Computed values

alpha-AgGaO2 [R-3m] was studied in HSE06@PBE, where its computed largest eigenvalue gap in the neighborhood of the Fermi level equals 1.909 eV and its computed occupied-unoccupied gap equals 1.909 eV. Measurements on it find a band gap of 2.38 eV (α, delafossite).
The Bi_Sb^{×} defect (site 3 of 3) in BiSb3Se6 [Cm] (30 atoms/cell) was studied in hybrid DFT (HSE06), where its computed largest eigenvalue gap in the neighborhood of the Fermi level equals 0.448 eV and its computed occupied-unoccupied gap equals 0.448 eV.
Within hybrid DFT (HSE06), the Au_Zn defect in ordered Mg0.5Zn0.5O [R-3m] (-1.5% (0001) biaxial strain ({111} of the parent cubic lattice), 6.25% Au-doped) (remark: doubtful) is found to have a computed largest eigenvalue gap in the neighborhood of the Fermi level of 1.874 eV. When Mg0.5Zn0.5O (alloy) is measured, the band gap is 4.5 eV (film, metastable solid solution).
Within hybrid DFT (HSE06), an atomically thin sheet of WTe2 (-0.75% in-plane biaxial strain) is found to have a computed largest eigenvalue gap in the neighborhood of the Fermi level of 1.646 eV and a computed occupied-unoccupied gap of 1.646 eV.
ordered GaP0.5As0.5 [Pmn2_1] was studied in DFT (LDA), where its computed largest eigenvalue gap in the neighborhood of the Fermi level equals 0.920 eV and its computed occupied-unoccupied gap equals 0.920 eV. Experimentally, GaP0.5As0.5 (alloy, F-43m) has a band gap of 2.0 eV (300 K).
A neutral O vacancy (site 3 of 4) in ScInSi2O7 [C2] (33-atom cell) was studied in HSEsol, where its computed largest eigenvalue gap in the neighborhood of the Fermi level equals 4.357 eV and its computed occupied-unoccupied gap equals 4.357 eV.
The S_P defect (next to 3 Al and 1 Ga) in Ga2Al3P2As3 [Cm] (S doping level: 25%) was studied in DFT (LDA), where its computed largest eigenvalue gap in the neighborhood of the Fermi level equals 1.180 eV and its computed occupied-unoccupied gap equals 0.000 eV.
Within HSE06@PBE, the Va_O^{×} defect (site 6 of 6) in Mg2CdZn3O6 [Cm] (24 atoms/cell) is found to have a computed largest eigenvalue gap in the neighborhood of the Fermi level of 1.429 eV and a computed occupied-unoccupied gap of 1.429 eV.
Within DFT (LDA), SiC [R3m] (at a (111) biaxial strain of -1%) is found to have a computed largest eigenvalue gap in the neighborhood of the Fermi level of 1.257 eV and a computed occupied-unoccupied gap of 1.257 eV. Experiment gives unstrained SiC (4H, P63mc) a band gap of 3.2 eV (scanning tunnelling spectroscopy).
The Va_S^{×} defect in BeCdSeS [Pmm2] (32 atoms/cell) was studied in PBE0@PBE, where its computed largest eigenvalue gap in the neighborhood of the Fermi level equals 3.505 eV and its computed occupied-unoccupied gap equals 3.505 eV.
The Cl_O defect in ZrO2 [P4_2/nmc] (site fraction 1/16) was studied in DFT-PBE (remark: doubtful: the run may have ended in a false, metastable or unconverged electronic or spin state), where its computed largest eigenvalue gap in the neighborhood of the Fermi level equals 3.535 eV and its computed occupied-unoccupied gap equals 0.000 eV. When undoped ZrO2 (tetragonal, P42/nmc) is measured, the band gap is 5.8 eV.
The Va_Cd^{×} defect (next to 4 S) in HgCd3S3Se [P3m1] (32 atoms/cell) was studied in hybrid DFT (HSE06) (remark: doubtful: the moment doesn't fit the electron count, so bands are partly filled on this k-mesh), where its computed largest eigenvalue gap in the neighborhood of the Fermi level equals 1.217 eV, its computed occupied-unoccupied gap equals 0.000 eV, its total spin magnetic moment of the cell equals 1 μ_B and its largest local magnetic moment (spin contribution) equals 0.219 μ_B.
Within DFT (r2SCAN), Al substituting for In in wurtzite InN [P63mc] (1 in 18) is found to have a computed largest eigenvalue gap in the neighborhood of the Fermi level of 0.246 eV and a computed occupied-unoccupied gap of 0.246 eV. When undoped InN (P63mc) is measured, the band gap is 0.67 eV.
A sheet of CaH4CdO4 was studied in HSE06@PBE, where its computed largest eigenvalue gap in the neighborhood of the Fermi level equals 4.423 eV and its computed occupied-unoccupied gap equals 4.423 eV.
Within DFT-PBEsol, the As_i^{×} defect in B3 AlAs (54 atoms/cell) is found to have a computed largest eigenvalue gap in the neighborhood of the Fermi level of 0.495 eV and a computed occupied-unoccupied gap of 0.000 eV. Experimentally, undoped AlAs (cubic, F-43m) has a band gap of 2.16 eV (indirect).
Within DFT (r2SCAN), the He_i^{×} defect in Si2C3 [I-4m2] (50 atoms/cell) is found to have a computed largest eigenvalue gap in the neighborhood of the Fermi level of 1.835 eV and a computed occupied-unoccupied gap of 1.835 eV.
Within HSE06@PBE, a neutral P-on-As antisite (site 2 of 4) in Al4PAs3 [Cm] (32-atom cell) (remark: doubtful) is found to have a computed largest eigenvalue gap in the neighborhood of the Fermi level of 2.009 eV.
P substituting for S in Mg2SSe [I-4m2] (1 in 8) was studied in DFT-PBE (remark: doubtful), where its computed largest eigenvalue gap in the neighborhood of the Fermi level equals 1.925 eV.
ordered Ga0.25Al0.75As [Pm] was studied in PBE0@PBE, where its computed largest eigenvalue gap in the neighborhood of the Fermi level equals 2.372 eV and its computed occupied-unoccupied gap equals 2.372 eV. When Ga0.25Al0.75As (alloy, F-43m) is measured, the band gap is 2.0 eV (300 K, indirect, Schottky barrier photoresponse).
ordered GaTe0.5Se0.5 [P-6m2] was studied in r²SCAN+D4, where its computed largest eigenvalue gap in the neighborhood of the Fermi level equals 0.624 eV and its computed occupied-unoccupied gap equals 0.624 eV. As measured, GaTe0.5Se0.5 (alloy, monoclinic, C2/m) has a band gap of 1.8 eV (nanostructure, photoluminescence).
A neutral H interstitial in HfZr2TiO8 [Pm] (24-atom cell) was studied in DFT (r2SCAN), where its computed largest eigenvalue gap in the neighborhood of the Fermi level equals 1.772 eV and its computed occupied-unoccupied gap equals 1.772 eV.
The Va_Mg^{×} defect in Mg4SnSiO8 [F-43m] (28 atoms/cell) was studied in B3LYP, where its computed largest eigenvalue gap in the neighborhood of the Fermi level equals 2.894 eV, its computed occupied-unoccupied gap equals 1.027 eV, its total spin magnetic moment of the cell equals 2 μ_B and its largest local magnetic moment (spin contribution) equals 0.503 μ_B.
Within hybrid DFT (HSE06), the Ga_Al defect in PbAl2S4 [Cccm] (site fraction 1/8) is found to have a computed largest eigenvalue gap in the neighborhood of the Fermi level of 3.496 eV and a computed occupied-unoccupied gap of 3.496 eV.
Within DFT-PBEsol, Bi2O2Se [I4/mmm] is found to have a computed largest eigenvalue gap in the neighborhood of the Fermi level of 0.447 eV and a computed occupied-unoccupied gap of 0.447 eV.